Crystal; Space group; Case; Method; Remark; Calculated band-gap energy [eV]; lab value
SrZn₂O₃; Pmn2₁, no. 31; -; HSE06; -; 3.25; -
Ag₂In₂TeSe₃; C2, no. 5; -; HSE06; -; 0.91; -
double perovskite strontium nickel molybdate; I4/m, no. 87; -; PBE0; -; 4.33; Sr2NiMoO6 (I4/m): band gap = 2.1 eV (nanostructure, optical absorption)
Al₂CTe; I-42d, no. 122; -; r²SCAN; -; 1.07; -
calcite-type scandium borate; -; -; HSE06; -; 6.30; -
Zr3Te2; I4/mmm; -; HSE06; -; 0.00; -
ZnIn₂S₄ (zinc indium sulfide); R3m, no. 160; -; G0W0 with spin-orbit coupling; -; 1.31; ZnIn2S4 (phase not stated): band gap = 2.99 eV (single crystal, 91 K)
K₃VO₄ (potassium orthovanadate); I-42m, no. 121; -; HSE06; -; 5.13; -
Ca₈TiSn₁₅O₄₀; Cm, no. 8; -; HSE06; -; 3.47; -
CuInGeSe₄; I-4, no. 82; -; r2SCAN+rVV10; -; 1.01; CuInGeSe4 (tetragonal): band gap = 1.26 eV
PtIn₆Ga₂O₈; Fm-3m, no. 225; -; an optimally tuned hybrid with spin-orbit coupling; -; 1.79; -
Li₂BeSiO₄ (lithium beryllium silicate); I-4, no. 82; -; r²SCAN; -; 7.09; -
rock-salt HgSe; Fm-3m; no spin; r2SCAN+rVV10; -; 0.00; HgSe (F-43m): band gap = 0.0 eV (zero-gap material)
Ag16ScAl15Se8S24; P1; -; r2SCANh; -; 2.98; -
Ho₅Pt₂Te₂; Cmce, no. 64; -; HSE06; 4f levels left out; 0.00; -
PbTm₂Se₄; Pnma, no. 62; -; HSE06; 4f levels left out; 2.63; -